Simulation summary

ordered Ga₀.₅Al₀.₅P₀.₅Sb₀.₅ (Pmm2) / DFT-PBEsol / a: 4.090 Å / lattice parameter b: 4.096 Å / c-axis lattice parameter: 5.810 Å / ρ_calc: 4.255 g/cc / mean nearest-neighbor separation: 2.463 Å
CoMnNiPd (Pmm2), +1% (010) biaxial strain / DFT-PBEsol / longest Mn–neighbour distance in the first coordination sphere: 2.829 Å / lattice strain perpendicular to the (010) planes: -1.215 %
Al₂O₅Zr (Cmcm), +1.12% shear, axes [100] and [001] / MACE-MPA-0 (machine-learned potential) / elastic strain energy: 0.461 meV/atom / shear stress: 1.141 GPa
AsGaIn₂Sb₂ (Imm2) / PBE+D3(BJ) / volume per atom: 31.0 Å³/atom
S₂Sc₂Se (I4̄m2), P = 3 GPa / PBE0 / theoretical energy gap: 1.88 eV
ordered Sr₀.₅Ca₀.₅Ti₀.₅Zr₀.₅O₃ (F4̄3m) / DFT-r2SCAN / theoretical energy gap: 2.94 eV
Pd₃Si₃TaTi₂ (Amm2), +1.5% shear, axes [010] and [100] / DFT (LDA) / DOS within ~0.2 eV of E_F: 0.500 states/eV per atom
Al₂C₃Nb₅ (R3̄m), +2.25% (0001) biaxial strain / PET-OMAD-S (machine-learned potential) / elastic strain energy: 11.50 meV/atom / avg. in-plane stress (+ = tension): 5.811 GPa
SiGe (P63/mmc) / GFN1-xTB (tight binding) / DOS within ~0.2 eV of E_F: 0.500 states/eV per atom / average band velocity magnitude at E_F: 6.370 10⁵ m/s / energy per atom referenced to the Imm2 structure: 380.0 meV/atom
AlC₂Ta₃ MAX phase, -1% (0001) biaxial strain / DFT-PBEsol / volume per atom: 12.9 Å³/atom [observed: unstrained AlC2Ta3 (P63/mmc): volume 13.18 Å³/atom (293 K, diffraction)]
alpha-Sn / DFT (LDA) / density of states at the Fermi level: 0.078 states/eV per atom
Co₂RhTa (P4/mmm) / SevenNet-0 (machine-learned potential) / volume per atom: 13.1 Å³/atom
NNbTa (Cm), +0.8% (001) biaxial strain / DFT-PBEsol / a: 5.303 Å / lattice parameter b: 9.187 Å / c-axis lattice parameter: 4.899 Å / ρ_calc: 12.02 g/cc / mean nearest-neighbor separation: 2.145 Å / minimum first-shell coordination distance d_min of Ta: 2.136 Å
LiNiO₄V (Cmcm) / PBE+U / maximum local spin moment: 1.754 μ_B
AlGaNP (P3m1), (0001) in-plane biaxial strain of +1.6%, no out-of-plane cell relaxation / PBE+D3(BJ) / elastic strain energy: 6.009 meV/atom / avg. in-plane stress (+ = tension): 3.906 GPa
AgCu₅Sb₂ (Amm2), -2% (001) biaxial strain / DFT-PBE / a: 4.123 Å / lattice parameter b: 5.604 Å / c-axis lattice parameter: 11.19 Å / ρ_calc: 8.600 g/cc / mean nearest-neighbor separation: 2.596 Å / minimum first-shell coordination distance d_min of Sb: 2.697 Å
ordered Hf₀.₆Zr₀.₄Se₂ (P3̄m1), +1% (0001) biaxial strain / MACE-MPA-0+D3(BJ) (machine-learned potential) / volume per atom: 24.6 Å³/atom
ordered Ge₀.₁₂₅Si₀.₈₇₅ (R3m) / GFN1-xTB (tight binding) / volume per atom: 22.2 Å³/atom
TiO2 (P6222) / DFT-HSE06 / theoretical energy gap: 5.07 eV [observed: TiO2 (anatase, I41/amd): band gap 3.21 eV (indirect)]
ScAlN2 (P4/mmm), +1.6% biaxial strain in the (100) plane / r2SCAN+D3(BJ) / volume per atom: 10.2 Å³/atom
ErHgSn (F4̄3m) / SevenNet-0 (machine-learned potential) / G_H: 4.69 GPa / E_VRH: 13.73 GPa / elastic modulus C11: 66.16 GPa / elastic modulus C12: 59.47 GPa / elastic modulus C44: 5.89 GPa / VRH Poisson's ratio: 0.463
Cl₄Hf (P2/c), +1.5% (001) biaxial strain / PBE+D3(BJ) / volume per atom: 27.9 Å³/atom [observed: unstrained Cl4Hf (P2/c): volume 27.35 Å³/atom (diffraction)]
AlBiGa₂P₄ (Pm) / PET-OMat-S (machine-learned potential) / bulk modulus K: 51 GPa
L11 NiCu (R-3m) / DFT-PBEsol / average band velocity magnitude at E_F: 3.482 10⁵ m/s